At the GW (G0W0 from HSE06) level, InGa3PAs3 [Pmm2] shows a computed lowest direct band-gap energy E_dir of 1.491 eV.

At the LDA level, rhombohedral ZnCdCa2Se4 [R3m] shows a computed lowest direct band-gap energy E_dir of 1.092 eV.

According to N12-SX, monoclinic GaIn3P3As [Pm] (external pressure of 6 GPa) has a computed lowest direct band-gap energy E_dir of 1.864 eV.

At the HSE06 level, ThOsH6 [R-3m] (at 2 GPa) shows a computed lowest direct band-gap energy E_dir of 3.695 eV.

According to HSE06, monoclinic NbInO4 (+4.5% shear, axes [100] and [010]) has a computed lowest direct band-gap energy E_dir of 5.093 eV, a strain-induced change in total energy of 4.361 meV per atom and a shear stress of 2.614 GPa.

According to r2SCAN, orthorhombic Cd2SeTe [Pmc21] has a computed lowest direct band-gap energy E_dir of 1.027 eV.

At the mTASK level, tetragonal B7NP6 [I-4m2] shows a computed lowest direct band-gap energy E_dir of 1.051 eV.

At the HSE06 level, AlBN2 [Pmc21] (at 2 GPa) shows a computed lowest direct band-gap energy E_dir of 6.127 eV.

At the HSE12s level, 1T-SnSe2 (-1.5% (0001) biaxial strain) shows a computed lowest direct band-gap energy E_dir of 1.842 eV. In experiments on unstrained SnSe2 (CdI2 type, P-3m1), the smallest direct gap is 1.62 eV (single crystal, 300 K, forbidden direct transitions, optical absorption edge).

At the LDA level, tetragonal SnHfO4 [I-4m2] shows a computed lowest direct band-gap energy E_dir of 3.399 eV.

At the r2SCAN level, trigonal GaIn2P3 [P3m1] (-2.25% (0001) biaxial strain) shows a computed lowest direct band-gap energy E_dir of 1.062 eV.

According to DD-r²SCANH, triclinic ZnMgSi2Sb3P [P1] (ε_[001] = +0.8%, uniaxial) has a computed lowest direct band-gap energy E_dir of 1.407 eV.

At the B1WC level, rhombohedral NbRb3SeTe3 [R3m] (+2.4% biaxial (0001) strain at constant perpendicular cell length) shows a computed lowest direct band-gap energy E_dir of 2.125 eV.

According to GLLB-SC, Li2CdSiSe2STe [Cm] (+0.8% biaxial strain in the (001) plane) has a computed lowest direct band-gap energy E_dir of 3.010 eV.

At the LDA level, In2GaAl3As6 [P3m1] (remark: doubtful: the gap is so narrow that the bands may be crossed or inverted) shows a computed lowest direct band-gap energy E_dir of 0.113 eV.

According to DD-RSH-CAM, tetragonal SnMgLi2Se4 [I-4] has a computed lowest direct band-gap energy E_dir of 3.438 eV. In experiments on SnMgLi2Se4 (orthorhombic diamond-like, Pmn21), the band gap is 2.62 eV (powder, 300 K, UV-vis-NIR diffuse reflectance).

According to HSE06, Al2In3Ga3N8 [P3m1] has a computed lowest direct band-gap energy E_dir of 1.421 eV.

At the HSEsol level, tetragonal HgCuAgSiTe4 [I-4] shows a computed lowest direct band-gap energy E_dir of 0.742 eV and a hole effective mass (harmonic mean over directions) of 0.179 mₑ.

According to HSE06, orthorhombic Al2GaAs3 [Imm2] (external pressure of 2 GPa) has a computed lowest direct band-gap energy E_dir of 2.439 eV.

At the HSE06 level, Ba2AlAsO6 [Fm-3m] shows a computed lowest direct band-gap energy E_dir of 2.423 eV.

According to SCAN, tetragonal Al4GaP5 [I-4m2] has a computed lowest direct band-gap energy E_dir of 2.001 eV.

At the TASK level, orthorhombic CdNa2KH5 [Immm] shows a computed lowest direct band-gap energy E_dir of 3.519 eV.

At the PBEsol+U level, hexagonal MgBaOS [P63mc] shows a computed lowest direct band-gap energy E_dir of 3.535 eV.

According to CAM-B3LYP, tetragonal In2AgPSe2 [I-4m2] (+0.5% (001) biaxial strain) has a computed lowest direct band-gap energy E_dir of 3.413 eV.

According to r²SCAN+D3(BJ), monoclinic NbSc2KO6 [C2/m] has a computed lowest direct band-gap energy E_dir of 3.762 eV.

At the HSE06 level, HgZn7S6Te2 [P3m1] (+3% biaxial strain in the (0001) plane, other dimensions held) shows a computed lowest direct band-gap energy E_dir of 0.945 eV.

At the HSE06 level, MgSiO3 [C2/m] shows a computed lowest direct band-gap energy E_dir of 6.891 eV. When MgSiO3 (enstatite, Pbca) is measured, the band gap is 8.8 eV (300 K, normal-incidence specular reflectance).

According to HSE12s, SiP [R3m] (at 1 GPa) has a computed lowest direct band-gap energy E_dir of 2.594 eV. As measured, SiP (Cmc21) at ambient pressure has a band gap of 1.71 eV.

At the GW (G0W0 from r²SCAN) level, cubic HfPb6O8 [Fm-3m] shows a computed lowest direct band-gap energy E_dir of 0.470 eV.

At the B3LYP level, trigonal Mg3Cd3S2Se4 [P3m1] shows a computed lowest direct band-gap energy E_dir of 2.462 eV.

According to DD-r²SCANH, B3 BeSe has a computed lowest direct band-gap energy E_dir of 5.954 eV. Experiment gives it a smallest direct gap of 5.5 eV (zincblende, direct gap at zone centre).

According to HSE06, rhombohedral SnSb2Te4 [R-3m] (-1.5% uniaxial deformation along [1-100], cell otherwise fixed) has a computed lowest direct band-gap energy E_dir of 0.482 eV.